Simulation summary

Calculations on BaAlGeH (P3m1) (-1.6% uniaxial strain along [0001]) with PBEsol yield a Hill-averaged shear modulus GH of 41.09 GPa, a Young's modulus E in the Hill approximation of 97.59 GPa, a single-crystal elastic constant C11 of 131.5 GPa, a single-crystal elastic constant C12 of 29.35 GPa and a single-crystal elastic constant C13 of 27.91 GPa.
With PET-OMAD-S (machine-learned potential), we obtain for InAlCdSe4 (I-4) a Hill-averaged shear modulus GH of 17.56 GPa, a Young's modulus E in the Hill approximation of 44.54 GPa, a single-crystal elastic constant C11 of 45.51 GPa, a single-crystal elastic constant C12 of 25.11 GPa, a single-crystal elastic constant C13 of 25.14 GPa and a single-crystal elastic constant C33 of 46.81 GPa.
With PET-OMat-S (machine-learned potential), we obtain for ditantalum boride (Ta2B) (P-3m1) a Hill-averaged shear modulus GH of 91.86 GPa, a Young's modulus E in the Hill approximation of 240.1 GPa, a single-crystal elastic constant C11 of 384.9 GPa, a single-crystal elastic constant C12 of 112.5 GPa, a single-crystal elastic constant C13 of 114.4 GPa and a single-crystal elastic constant C33 of 415.0 GPa.
Calculations on GaYN2 (P3m1) with PET-OMat-S (machine-learned potential) yield a Hill-averaged shear modulus GH of 33.68 GPa, a Young's modulus E in the Hill approximation of 92.44 GPa, a single-crystal elastic constant C11 of 169.6 GPa, a single-crystal elastic constant C12 of 91.14 GPa, a single-crystal elastic constant C13 of 97.90 GPa and a single-crystal elastic constant C33 of 173.5 GPa.
With PET-OMAD-S (machine-learned potential), we obtain for half-Heusler SnAuMg (F-43m) a Hill-averaged shear modulus GH of 30.89 GPa, a Young's modulus E in the Hill approximation of 81.08 GPa, a single-crystal elastic constant C11 of 104.8 GPa, a single-crystal elastic constant C12 of 55.63 GPa, a single-crystal elastic constant C44 of 35.99 GPa and a νH of 0.312.
Calculations on half-Heusler PtScSb with PET-OMAD-S (machine-learned potential) yield a Hill-averaged shear modulus GH of 53.23 GPa, a Young's modulus E in the Hill approximation of 137.5 GPa, a single-crystal elastic constant C11 of 166.4 GPa, a single-crystal elastic constant C12 of 82.14 GPa, a single-crystal elastic constant C44 of 62.22 GPa and a νH of 0.292.
With PBEsol, we obtain for MgZnO2 (P-6m2) (-2% uniaxial strain along [1-100]) a Hill-averaged shear modulus GH of 51.11 GPa, a Young's modulus E in the Hill approximation of 137.3 GPa, a strain energy per atom of 1.406 meV/atom, a uniaxial tensile stress (negative in compression) of -1.768 GPa and a νH of 0.343.
Calculations on InBSb2 (P-4m2) with PET-OMAD-S (machine-learned potential) yield a Hill-averaged shear modulus GH of 26.99 GPa, a Young's modulus E in the Hill approximation of 70.70 GPa, a single-crystal elastic constant C11 of 84.01 GPa, a single-crystal elastic constant C12 of 42.08 GPa, a single-crystal elastic constant C13 of 51.91 GPa and a single-crystal elastic constant C33 of 105.1 GPa.
With PET-OMAD-S (machine-learned potential), we obtain for Zn2BeSe3 (I-4m2) a Hill-averaged shear modulus GH of 33.38 GPa, a Young's modulus E in the Hill approximation of 85.89 GPa, a single-crystal elastic constant C11 of 118.7 GPa, a single-crystal elastic constant C12 of 28.46 GPa, a single-crystal elastic constant C13 of 52.63 GPa and a single-crystal elastic constant C33 of 98.26 GPa.
With PBEsol, we obtain for B4As3N (P-43m) a Hill-averaged shear modulus GH of 148.2 GPa, a Young's modulus E in the Hill approximation of 344.2 GPa, a highest phonon frequency at q = 0 for the cell used in the calculation of 808.7 1/cm, a ΔE_mix vs. F-43m BN and F-43m BAs of 446.6 meV/atom, a νH of 0.161 and a Vickers hardness predicted by an empirical model of 22.38 GPa.
With PBEsol, we obtain for KNaTe (P4/nmm) a Hill-averaged shear modulus GH of 9.92 GPa, a Young's modulus E in the Hill approximation of 25.20 GPa, a single-crystal elastic constant C11 of 33.71 GPa, a single-crystal elastic constant C12 of 6.54 GPa and a single-crystal elastic constant C13 of 13.42 GPa.
Calculations on TaP (P-6m2) with PET-OMAD-S (machine-learned potential) yield a Hill-averaged shear modulus GH of 113.0 GPa, a Young's modulus E in the Hill approximation of 284.8 GPa, a single-crystal elastic constant C11 of 268.8 GPa, a single-crystal elastic constant C12 of 118.4 GPa, a single-crystal elastic constant C13 of 166.6 GPa and a single-crystal elastic constant C33 of 405.8 GPa.
Calculations on WRuSi (F-43m) with PBEsol yield a Hill-averaged shear modulus GH of 85.64 GPa, a Young's modulus E in the Hill approximation of 229.8 GPa, a single-crystal elastic constant C11 of 323.1 GPa, a single-crystal elastic constant C12 of 201.5 GPa, a single-crystal elastic constant C44 of 107.8 GPa and a νH of 0.342.
With PBEsol, we obtain for ordered ZnSe0.5Te0.5 (P-4m2) a Hill-averaged shear modulus GH of 25.92 GPa, a Young's modulus E in the Hill approximation of 67.60 GPa, a single-crystal elastic constant C11 of 99.19 GPa, a single-crystal elastic constant C12 of 27.71 GPa and a single-crystal elastic constant C13 of 46.33 GPa.
Calculations on B1 lithium fluoride with PBE yield a Hill-averaged shear modulus GH of 46.74 GPa, a Young's modulus E in the Hill approximation of 113.9 GPa, a single-crystal elastic constant C11 of 110.0 GPa, a single-crystal elastic constant C12 of 46.14 GPa and a single-crystal elastic constant C44 of 60.38 GPa. Experimentally, LiF (Fm-3m) has a shear modulus of 48.8 GPa, a Young's modulus of 110 GPa, a C11 of 113.97 GPa (NaCl type, single crystal, 298 K, adiabatic), a C12 of 46 GPa (cubic, single crystal, 298 K) and a C44 of 63.5 GPa (cubic, single crystal, 298 K).
Calculations on orthorhombic barium chloride (Pnma) with PBEsol yield a Hill-averaged shear modulus GH of 12.43 GPa, a Young's modulus E in the Hill approximation of 33.16 GPa, a νH of 0.334, a polycrystalline longitudinal sound velocity of 3.508 km s⁻¹ and a transverse sound velocity vt of the polycrystalline aggregate of 1.751 km s⁻¹.
With PET-OMAD-S (machine-learned potential), we obtain for AlIn2Sb3 (P3m1) a Hill-averaged shear modulus GH of 24.07 GPa, a Young's modulus E in the Hill approximation of 61.41 GPa, a single-crystal elastic constant C11 of 81.66 GPa, a single-crystal elastic constant C12 of 28.90 GPa, a single-crystal elastic constant C13 of 25.33 GPa and a single-crystal elastic constant C33 of 88.75 GPa.
Calculations on pyrite-type osmium diselenide with PET-OMAD-S (machine-learned potential) yield a Hill-averaged shear modulus GH of 98.42 GPa, a Young's modulus E in the Hill approximation of 244.9 GPa, a single-crystal elastic constant C11 of 325.0 GPa, a single-crystal elastic constant C12 of 76.72 GPa, a single-crystal elastic constant C44 of 84.22 GPa and a νH of 0.244.
With PBEsol, we obtain for zincblende zinc oxide (+2% uniaxial strain along [001]) a Hill-averaged shear modulus GH of 38.96 GPa, a Young's modulus E in the Hill approximation of 107.3 GPa, a strain energy per atom of 0.739 meV/atom, a uniaxial tensile stress (negative in compression) of 1.227 GPa and a νH of 0.377. Experimentally, unstrained ZnO (P63mc) has a Young's modulus of 127 GPa (ceramic, 298 K, extrapolated to zero porosity). Experimentally, unstrained ZnO (hexagonal, P63mc) has a Poisson's ratio of 0.358 (polycrystal, 293 K). Experimentally, unstrained ZnO (zincite, P63mc) has a shear modulus of 44.2 GPa (polycrystal, 298 K, 99% dense, ultrasonic interferometry).
Calculations on GaBAs2 (R3m) (-2.25% biaxial strain in the (0001) plane) with PBEsol yield a Hill-averaged shear modulus GH of 60.86 GPa, a Young's modulus E in the Hill approximation of 153.0 GPa, a single-crystal elastic constant C11 of 184.8 GPa, a single-crystal elastic constant C12 of 56.80 GPa, a single-crystal elastic constant C13 of 56.87 GPa and a single-crystal elastic constant C33 of 238.5 GPa.
With LDA, we obtain for wurtzite cadmium telluride a Hill-averaged shear modulus GH of 14.79 GPa, a Young's modulus E in the Hill approximation of 39.99 GPa, an energy relative to zinc blende of 4.49 meV/atom, a νH of 0.352 and a polycrystalline longitudinal sound velocity of 3.302 km s⁻¹. Experimentally, CdTe (F-43m) has a shear modulus of 14.2 GPa. Experimentally, CdTe (zincblende, F-43m) has a Young's modulus of 37 GPa, a Poisson's ratio of 0.41 and a longitudinal speed of sound of 3.4 km/s (300 K).
Calculations on A15 V3Si (Pm-3n) with PBEsol (remark: doubtful) yield a Hill-averaged shear modulus GH of 41.98 GPa, a Young's modulus E in the Hill approximation of 118.0 GPa, a νH of 0.406, a polycrystalline longitudinal sound velocity of 6.659 km s⁻¹, a transverse sound velocity vt of the polycrystalline aggregate of 2.651 km s⁻¹ and a θD^el of 384.6 K. In experiments on it, the Young's modulus is 213 GPa (ultrasonic), the Poisson's ratio is 0.298, the longitudinal speed of sound is 7.116 km/s (ultrasonic), the transverse speed of sound is 3.82 km/s (by ultrasound) and the Debye temperature is 530 K.
With PBEsol, we obtain for ordered CoGe0.25Si0.75 (R3) a Hill-averaged shear modulus GH of 116.1 GPa, a Young's modulus E in the Hill approximation of 297.5 GPa, a single-crystal elastic constant C11 of 382.0 GPa, a single-crystal elastic constant C12 of 147.9 GPa, a single-crystal elastic constant C13 of 148.8 GPa and a single-crystal elastic constant C33 of 385.2 GPa.
Calculations on hexagonal diamond (carbon) with PBEsol yield a Hill-averaged shear modulus GH of 532.8 GPa, a Young's modulus E in the Hill approximation of 1147 GPa, a single-crystal elastic constant C11 of 1217 GPa, a single-crystal elastic constant C12 of 108.0 GPa and a single-crystal elastic constant C13 of 19.04 GPa. In the lab, C (diamond, Fd-3m) shows a shear modulus of 536 GPa (isotropic-solid value) and a Young's modulus of 1000 GPa (298 K).